DFT results

Within r2SCAN, ordered CdS0.75Te0.25 (R-3m) is found to have a calculated E_g of 0.00 eV.
GeSn4SiN8 (Pm) was studied in HSE06@PBE, where its calculated E_g equals 2.10 eV.
Within PBEsol, CrB-type VB (Cmcm) is found to have a calculated E_g of 0.00 eV. Experimentally, VB (Cmcm) has a band gap of 0 eV (metallic, no gap).
In2Ga2AsSb3 (Amm2) was studied in LAK, where its calculated E_g equals 0.00 eV.
Within HSE06, CdZn2S3 (I-4m2) is found to have a calculated E_g of 2.67 eV.
Within RPBE+D3, a beta-cristobalite SiO2(110) slab (I-42d) (8.8 Å film) is found to have a calculated E_g of 4.30 eV. When bulk SiO2 (phase not stated) is measured, the band gap is 9.0 eV (indirect).
Within PBE, the (100) surface of Si3CGe2 (I-4m2) (3.6 Å film) (remark: doubtful: the gap is so narrow that the bands may be crossed or inverted) is found to have a calculated E_g of 0.03 eV.
A two-dimensional crystal of ordered W0.5Mo0.5O3 (Pmn2_1) (2 layers) was studied in vdW-DF2, where its calculated E_g equals 1.11 eV.
an InSb(110) slab (11.7 Å film) was studied in PBE+D3, where its calculated E_g equals 0.61 eV. Experiment gives bulk InSb (ZnS type, F-43m) a band gap of 0.17 eV (298 K).
GeSiN2O (Cm) was studied in HSE06@PBE, where its calculated E_g equals 4.93 eV.
ZrSe2 (P2_1/c) was studied in HSE06, where its calculated E_g equals 0.86 eV. Experimentally, ZrSe2 (P-3m1) has a band gap of 1.18 eV.
Within HSE06, a Mg2CdHg2S2Te3(010) slab (Cm) (8.7 Å film) is found to have a calculated E_g of 2.49 eV.
Within PW91, InAlGa2S6 (Cm) is found to have a calculated E_g of 1.40 eV.
Within PBEsol+D3(BJ), a wurtzite CdSe(10-10) slab (11.2 Å film) is found to have a calculated E_g of 1.14 eV. Experimentally, bulk CdSe (hexagonal, P63mc) has a band gap of 1.74 eV.
an ordered PbS0.5Te0.5(11-20) slab (P3m1) (6.5 Å film) was studied in PBE, where its calculated E_g equals 0.45 eV.
In2Ga3ScN6 (Pm) was studied in mBJ, where its calculated E_g equals 1.68 eV.
Within PBE, a Co3Ag(100) slab (I4/mmm) (3.7 Å film) is found to have a calculated E_g of 0.00 eV.
ordered Hf0.75Ti0.25O2 (P-43m) was studied in LDA, where its calculated E_g equals 3.44 eV.
Within PBEsol, a (100)-oriented film of BiAs (about 11 Å thick) is found to have a calculated E_g of 0.00 eV.
The (110) surface of KNaH2 (P4/mmm) (10.3 Å film) was studied in HSE06, where its calculated E_g equals 3.75 eV.
YCl3 (C2/m) was studied in HSE06@PBE, where its calculated E_g equals 6.10 eV.
Within HSE06@PBE, a rock-salt KF(110) slab (3.8 Å film) is found to have a calculated E_g of 6.78 eV. Measurements on bulk KF (rocksalt, Fm-3m) find a band gap of 10.7 eV.
Within LDA, BiTeI (P3m1) is found to have a calculated E_g of 1.00 eV. In the lab, it shows an optical gap of 0.39 eV (295 K, absorption).
Within B3LYP, Mg2Zn2SeTe3 (Pm) is found to have a calculated E_g of 2.13 eV.
Within LDA+SOC, 2H-SnS2 (P-3m1) is found to have a calculated E_g of 1.06 eV. As measured, it has a band gap of 2.28 eV (single crystal, 300 K, indirect, XPS and IPES).
Within WC, a Ru2CoCuAl2(100) slab (Cmmm) (6.2 Å film) is found to have a calculated E_g of 0.00 eV.
The (10-10) surface of Na2LiGa3S3Se3 (P31m) (5.6 Å film) was studied in PBE (remark: doubtful: the cells may differ in a second way, such as a distortion that only some of them made, so their differences needn't come from the stated change), where its calculated E_g equals 2.16 eV.
Within HSE06@PBE, a two-dimensional crystal of Hf2ZrS6 (C2/m) (2 layers) is found to have a calculated E_g of 2.01 eV.
Within PBEsol, a FeNi3B4(010) slab (Amm2) (5.7 Å film) is found to have a calculated E_g of 0.00 eV.
FeS (P4/nmm) was studied in r2SCAN, where its calculated E_g equals 0.00 eV. In the lab, FeS (P-62c) shows a band gap of 0.1 eV (p-type).
The (11-20) surface of CaMg2Bi2 (P-3m1) (9.5 Å film) was studied in HSE06@PBE, where its calculated E_g equals 1.10 eV.
The (001) surface of HfSnO4 (P21/c) (8.0 Å film) was studied in PBE0@PBE, where its calculated E_g equals 4.86 eV.